First-principles data

Crystal; Space group; Case; Functional; Remark; Result; measured
CsScTe2; R-3m; -; r2SCAN+D3(BJ); -; calculated band-gap energy 1.1 eV; -
NaSmTe2; R-3m; -; PBEsol; -; formation energy -1.2 eV/atom; -
AgAu6In; P-6m2; -; PET-MAD-S 1.6 (machine-learned potential); -; incompressibility 106 GPa; -
Ba2Mg2BiSbH2; P2_1/m; 2/2 SL; SOGGA; -; atomic volume 24 Å3/atom; -
Sc2Se3; -; ultrathin sheet, bilayer, 0° twist, Se atop Se; HSE06+D3; -; calculated band-gap energy 2.3 eV; -
KNaIn2As2; Cm; 1 + 1 superlattice; HSE06; -; "mean separation ⟨d⟩ between sodium and its 4 closest neighbors 3.222 Å; mean separation ⟨d⟩ between potassium and its 4 closest neighbors 3.237 Å"; -
K2BiSbS2Te2; Pm; 3 + 3 superlattice; RS-DDH; -; calculated band-gap energy 1.4 eV; -
Mg4Co2Zn3Cd3; R-3m; 2 + 2 superlattice; PBEsol; -; magnetic moment 0.1 μB/atom; -
Ta2Nb5V5; P2/m; 1/1 SL; LDA; -; DOS within ~0.4 eV of EF 1.517 states/eV per atom; -
Mg4Ta2Pd3Pt3; Pmma; 2/2 SL; PET-MAD-S 1.6 (machine-learned potential); -; incompressibility 122 GPa; -
WSTe; -; sheet, two layers, turned 180°, S over W; r2SCAN+D3(BJ); -; binding energy per unit area between the two layers 0.456 J m⁻²; -
K2CAs2; C2/m; -; HSE06; -; directionally averaged hole effective mass (harmonic mean) 1.243 m_e; -
LaYCd6; P4/mmm; 1/1 SL; PBEsol; -; "ρ_calc 8.154 g/cc; average nearest-neighbor distance ⟨dNN⟩ 3.080 Å; lattice constant a 5.044 Å; unit-cell edge length c 7.223 Å; mean separation ⟨d⟩ between yttrium and its 8 closest neighbors 3.057 Å; mean separation ⟨d⟩ between lanthanum and its 8 closest neighbors 3.147 Å"; -
YBiO3; P-3m1; 2/2 SL; PBEsol; -; formation energy -2.4 eV/atom; -
Ru3P2; P-3m1; -; LDA; -; atomic volume 13 Å3/atom; -
SrIr2B2; Fddd; -; BLYP; -; calculated band-gap energy 0.0 eV; -
Ti4CN; Pmma; 2/2 SL; PBEsol; -; atomic volume 13 Å3/atom; -
Mg2ZnAl2; P2/m; -; WC; doubtful: it includes the strain energy of another functional's geometry; formation energy 0.0 eV/atom; -
chalcopyrite CuGaS2; -; -; PBEsol; -; "optical absorption threshold at 10 per micron 2.116 eV; R at 589 nm 31.96 %; n(589 nm) 3.540; imaginary refractive index (589 nm) 0.447; n(193 nm) 2.500; imaginary refractive index (193 nm) 2.183"; refractive index = 2.67 (chalcopyrite)
Ba2La4FeCo; R3m; 2/2 SL; r2SCAN+rVV10; -; DOS within ~0.4 eV of EF 1.081 states/eV per atom; -
Zr4Ni; I4/m; -; LDA; -; calculated band-gap energy 0.0 eV; -
TaMoVCrC2; Pm; 2/2 SL; PBEsol; -; atomic volume 12 Å3/atom; -
Cu3AsS4; P-43m; -; HSE06; -; DOS within ~0.4 eV of EF 0.149 states/eV per atom; -
TiWRu6Al4; Pmmm; 1/1 SL; LAK; -; DOS within ~0.4 eV of EF 0.420 states/eV per atom; -
Pt3Au; Pm-3m; -; TM; doubtful: it includes the strain energy of another functional's geometry; formation energy 0.1 eV/atom; -
CaUSi4; I-4m2; 1/1 SL; PET-OMat-S (machine-learned potential); -; ΘD (elastic) 337.1 K; -
HfAuIn; F-43m; -; PET-MAD-S 1.6 (machine-learned potential); -; atomic volume 22 Å3/atom; -
Pt2CuIn; I4/mmm; -; PBEsol; -; formation energy -0.4 eV/atom; -
Au2Ga; Pnma; -; HSE06; -; atomic volume 17 Å3/atom; Au2Ga (Cmc21): volume = 16.81 Å³/atom (diffraction)
Ru6Al5Ge; Cmmm; -; MACE-MPA-0 (machine-learned potential); -; incompressibility 202 GPa; -
MoPt2-type VPt2; -; -; vdW-DF3-opt2; -; atomic volume 14 Å3/atom; volume = 14.39 Å³/atom (diffraction)
V4Pt; R-3m; -; PBEsol; -; atomic volume 13 Å3/atom; -